DFT results

Task: estimate the PBE+D3(BJ) result for NbWS2Se2 [P3m1].
Answer: heat of formation -0.88 eV/atom

Task: estimate the DFT (PBEsol) result for In2BSb3 [P-3m1].
Answer: heat of formation 0.34 eV/atom

Q: What does PBE+D3(BJ) give for ZrTe2 (zirconium ditelluride) [Cmc21]?
A: The heat of formation is -0.87 eV/atom.
In experiments on ZrTe2 (P-3m1), the formation enthalpy is -1.016 eV/atom (powder, 298.15 K, fluorine combustion calorimetry).

Q: What does vdW-DF-C09 give for orthorhombic GeS [Pnma]?
A: The heat of formation is -0.56 eV/atom.
In the lab, it shows a formation enthalpy of -69 kJ/mol (orthorhombic).

Q: What does MACE-MPA-0+D3(BJ) (machine-learned potential) give for HfZrO4 (HZO) [P21]?
A: The heat of formation is -3.69 eV/atom.

Task: estimate the r2SCAN meta-GGA result for the Fe-Co-Pt-Ni compound FeCoPt3Ni3 [P-4m2] (remark: doubtful: it includes the strain energy of another functional's geometry).
Answer: heat of formation -0.17 eV/atom

Task: estimate the DFT (PBEsol) result for LiNbO3-type ZnTiO3 [R3c].
Answer: heat of formation -2.46 eV/atom
When ZnTiO3 (R-3) is measured, the formation enthalpy is -309.1 kcal/mol (298 K).

Task: estimate the DFT (PBE) result for sodium magnesium gallium germanide (NaMgGa2Ge2) [P3m1] (remark: doubtful: it includes the strain energy of another functional's geometry).
Answer: heat of formation -0.05 eV/atom

Task: estimate the MS2 result for cobalt gallium germanide (Co4GaGe3) [Pmc21] (remark: doubtful: it includes the strain energy of another functional's geometry).
Answer: heat of formation -0.22 eV/atom

Q: What does PET-OMAD-S (machine-learned potential) give for AlB5P6 [P-62m] (remark: doubtful: it includes the strain energy of another functional's geometry)?
A: The heat of formation is 0.14 eV/atom.

Task: estimate the PBE+U result for barium scandium manganese oxide (Ba2ScMn3O7) [Pmmm].
Answer: heat of formation -2.59 eV/atom

Q: What does DFT-LDA give for BaSrZrTiO6 [Pmmm]?
A: The heat of formation is -3.60 eV/atom.